DFT results

B₆N₃As₂P in Cm was studied in GFN1-xTB (tight binding), where its volume equals 9.3 Å³/atom.
Within PET-OMAD-S+D3(BJ) (machine-learned potential), Bi₂SbAsSeTe₅ in Pm is found to have a volume of 28.6 Å³/atom.
Within SevenNet-0 (machine-learned potential), marcasite-type CrSb₂ (remark: not the ground state) is found to have a volume of 22.8 Å³/atom. In the lab, it shows a volume of 22.59 Å³/atom (diffraction).
Within r2SCAN+D3(BJ), ordered SnS₁.₅Se₀.₅ in Cm is found to have a volume of 23.9 Å³/atom.
Within PET-OMat-S+D3(BJ) (machine-learned potential), InBi₂SbTe₃Se₃ in Cm is found to have a volume of 29.7 Å³/atom.
Within PBE+D3(BJ), Ga₉InAl₂Se₁₂ in P31m is found to have a volume of 25.2 Å³/atom.
ordered Mo₀.₇₅W₀.₂₅O₃ in P1 was studied in PBE+rVV10L+U, where its volume equals 13.4 Å³/atom.
Within DFT (PBE), ordered PbS₀.₄Se₀.₆ in C2/m is found to have a volume of 28.8 Å³/atom.
Within PBE+D3(BJ), HfTe₂ in P6₃mc is found to have a volume of 29.2 Å³/atom.
Within r2SCAN+rVV10, MoTiSi₄ in F222 is found to have a volume of 13.6 Å³/atom.
ordered W₀.₇₅Mo₀.₂₅O₃ in P4mm was studied in DFT (PBEsol), where its volume equals 13.9 Å³/atom.
SnPbGe2Se4 in Pm was studied in rVV10, where its volume equals 27.2 Å³/atom.
Within DFT (PBE), ordered Al₀.₅Ga₀.₅H₃ in Imma (remark: doubtful) is found to have a volume of 12.2 Å³/atom.
Within r2SCAN meta-GGA, Cr3Si in Pm-3n is found to have a volume of 11.2 Å³/atom. In experiments on it, the volume is 11.81 Å³/atom (diffraction).
Within rev-vdW-DF2, PtHfS₂Te₂ in Pm is found to have a volume of 24.6 Å³/atom.
Bi₂K in I4₁/amd was studied in PET-MAD-S 1.6 (machine-learned potential) (remark: doubtful: it relaxed to a cell whose proportions differ from the given one's by over 8%), where its volume equals 35.9 Å³/atom.
Within SevenNet-0+D3(BJ) (machine-learned potential), Hf2Ti2N4BrCl3 in Pm is found to have a volume of 18.4 Å³/atom.
InTe in I4/mcm was studied in SevenNet-0 (machine-learned potential), where its volume equals 34.0 Å³/atom. Experiment gives InTe (Fm-3m) a volume of 29.22 Å³/atom (diffraction).
zinc-blende GaAs was studied in bond-order (force field), where its volume equals 22.7 Å³/atom. In experiments on it, the volume is 22.59 Å³/atom (diffraction).
Within DFT (PBE), Al₃Ir in P6₃/mmc is found to have a volume of 15.6 Å³/atom.
Within DFT (PBEsol), Sn₄Ni₂CoAu in P2/m is found to have a volume of 17.9 Å³/atom.
Within DFT (PBE), ZnCdSSe in Pmm2 is found to have a volume of 24.7 Å³/atom.
YCI in C2/m was studied in PBE+D3(BJ), where its volume equals 23.8 Å³/atom. Measurements on it find a volume of 24.03 Å³/atom (diffraction).
MgO in P4/mmm was studied in DFT-LDA, where its volume equals 15.2 Å³/atom. In the lab, MgO (Fm-3m) shows a volume of 9.34 Å³/atom (296 K, diffraction).
Within PET-OMat-S (machine-learned potential), TiTaO₄ in Cmmm is found to have a volume of 11.5 Å³/atom.
ordered Bi₂Se₁.₅Te₁.₅ in P2/m was studied in PBE+D3(BJ), where its volume equals 30.8 Å³/atom.
Within SevenNet-0 (machine-learned potential), VHf₃O₈ in Cm is found to have a volume of 14.1 Å³/atom.
Within DFT (PBE), W₆NbTaSi₆Ge₂ in Fmm2 is found to have a volume of 15.4 Å³/atom.
alpha-cristobalite SiO₂ in P4₃2₁2 was studied in BKS (force field), where its volume equals 13.2 Å³/atom. As measured, it has a volume of 14.36 Å³/atom (301 K, diffraction).
Within vdW-DF, Sn7S2Se5 in C2/m is found to have a volume of 29.7 Å³/atom.
Within DFT (PBE), geikielite (TiMgO₃) in R3̄ is found to have a volume of 10.5 Å³/atom. Measurements on it find a volume of 10.25 Å³/atom (diffraction).
Ta2Nb2Mo2C3 in C2/m was studied in PET-MAD-S 1.6 (machine-learned potential), where its volume equals 13.4 Å³/atom.